DFT results

Formula	Space group	Case	Theory	Remark	Result	lab value
ordered Mg0.75Cd0.25Te	P-4m2	Mg vacancy defect (VMg), crystallographic site 2f, (x, y, z) = (0.5, 0.5, 0.25)	hybrid DFT (HSE06)	further charges may be stable	(+2/0) CTL above the VBM 0.78 eV; (+2/0) CTL below the CBM 1.99 eV; (0/-1) CTL above the VBM 0.90 eV; (0/-1) CTL below the CBM 1.87 eV; (-1/-2) CTL above the VBM 1.03 eV; (-1/-2) CTL below the CBM 1.74 eV	-
Sr4IrO6	R-3c	-	DFT (r2SCAN)	-	atomic volume 14.8 Å³/atom	volume 14.79 Å³/atom (diffraction)
BaZr2F10	C2/c	(11-2) surface, ending in F (out of 3 F) over 2 F, 2 F (out of 3 F) and F	DFT (r2SCAN)	-	surface energy γ 0.34 J m⁻²	-
LaZnSbO	P4/nmm	La vacancy defect (VLa)	r2SCAN with HSE06 band edges	-	(0/-1) CTL above the VBM 0.01 eV; (0/-1) CTL below the CBM 0.57 eV; (-1/-2) CTL above the VBM 0.05 eV; (-1/-2) CTL below the CBM 0.53 eV; (-2/-3) CTL above the VBM 0.11 eV; (-2/-3) CTL below the CBM 0.47 eV	-
Zn4P6N12S	I-43m	O on the N site (ON), equilibrated with the crystal's decomposition phases	r2SCAN with HSE06 band edges	-	formation energy (charge +1, Fermi level at VBM) -1.92 eV; formation energy (charge 0, Fermi level at VBM) 2.68 eV; formation energy (charge -1, Fermi level at VBM) 6.22 eV	-
beta-Ga2O3	C2/m	Hf on Ga's site next to S on O's site	hybrid DFT (HSE06)	Hf_Ga–S_O(+5) may not be converged; the host may rearrange around Hf_Ga–S_O(+5)	metastable (+5/+4) CTL above the VBM 1.49 eV; metastable (+5/+4) CTL below the CBM 2.69 eV	-
α-quartz GeO2	-	vacancy–H complex (v_{O}–H_{i})	PBE0	-	complex binding energy (energy cost of separating the pair) for (v_{O}–H_{i})⁺¹ from v_{O}⁰ + H_{i}⁺¹ 0.25 eV	-
SrHfO3	Cmcm	-	DFT (r2SCAN)	-	enthalpy of formation -3.65 eV/atom	SrHfO3 (monoclinic): formation enthalpy -1783.6 kJ/mol (298 K)